Calculated properties

When trigonal ordered Ga0.5Al0.5As in #156 (at 1.5 GPa) is calculated with DFT (PBE), the ΔV/V_0 is -2.205 %. We ran AM05 on Ta2AlN3 in P-6m2 (at 4 GPa) and found that its DOS near E_F (about ±0.2 eV) is 0.036 states/eV per atom. When rutile-type iridium(IV) oxide is calculated with DFT (PBEsol), the calculated band gap is 0.0 eV. In experiments on IrO2 (P42/mnm), the band gap is 0 eV (rutile, metallic, no gap). When Co5NiGe3Si3 in Imm2 is calculated with DFT (PBEsol), the cell length a is 3.989 Å, the b is 12.03 Å, the lattice constant c is 5.635 Å, the mass density is 8.048 g/cm^3 and the mean nearest-neighbor separation is 2.426 Å. When trigonal lead metaantimonate in #162 (+1.6% biaxial strain in the (10-10) plane) is calculated with rev-vdW-DF2, the volume per atom is 16 Å^3/atom. Experiment gives unstrained PbSb2O6 (P-31m) a volume of 14.49 Å³/atom (diffraction). When monoclinic ZrPtSe4 in #10 (at 8 GPa) is calculated with r2SCAN+rVV10 (remark: doubtful), the DOS near E_F (about ±0.2 eV) is 0.078 states/eV per atom. When trigonal AuCu9In2 in #156 is calculated with DFT (PBEsol), the DOS near E_F (about ±0.4 eV) is 0.350 states/eV per atom. When cuprite dicopper oxide is calculated with PET-MAD-S 1.6 (machine-learned potential) (remark: without LO-TO splitting), the highest-frequency Γ mode without LO–TO splitting is 661 cm^-1. Experimentally, it has a highest zone-centre phonon of 605 cm⁻¹ (cuprite, single crystal, infrared reflectance with Kramers-Kronig transformation). We ran PBE0 on orthorhombic ordered Sn0.5Ge0.5HfO4 in #35 (at 6 GPa) and found that its calculated direct band gap is 5.009 eV. When tetragonal Pb2TiSnO6 in #99 (-3.6% uniaxial strain along [001]) is calculated with DFT (PBE), the harmonic mean of the directional hole effective masses is 0.563 mₑ. We ran rev-vdW-DF2 on 1T-niobium(IV) selenide (-3% biaxial strain in the (0001) plane, other dimensions held) (remark: without LO-TO splitting) and found that its highest-frequency Γ mode without LO–TO splitting is 314 cm^-1. When 4H-carborundum in #186 (+0.5% uniaxial strain along [0001]) is calculated with HSE06@PBE, the calculated direct band gap is 4.390 eV. When unstrained SiC (3C, F-43m) is measured, the smallest direct gap is 6.0 eV (298 K). When Na2NiAlF7 in Imma (+3.6% shear strain between [100] and [001]) is calculated with HSE06 hybrid DFT, the largest local spin magnetic moment μ_spin is 1.759 Bohr magnetons. Experimentally, unstrained Na2NiAlF7 (phase not stated) has an ordered moment of 1.1 μB (for Ni, 4.2 K, neutron diffraction). When trigonal ordered TiSnS3.5Se0.5 in #156 (-1.2% uniaxial strain along [1-100]) is calculated with PBE+D3(BJ), the mean transverse strain ε_trans is 0.267 %. When trigonal LaLuAl2O6 in #164 is calculated with DFT (PBEsol), the volume per atom is 12 Å^3/atom. When tetragonal LiSbO2 in #99 (+0.8% uniaxial strain along [110]) is calculated with rev-vdW-DF2, the mean transverse strain ε_trans is -0.507 %.